tetragonal MgGa2Se4 (space group I-42m) by GW (G0W0@HSE06) → calculated band gap 2.75 eV [expt.: MgGa2Se4 (defect chalcopyrite-like, tetragonal, I-4): band gap = 2.96 eV (powder, 300 K, UV-Vis-NIR diffuse reflectance)]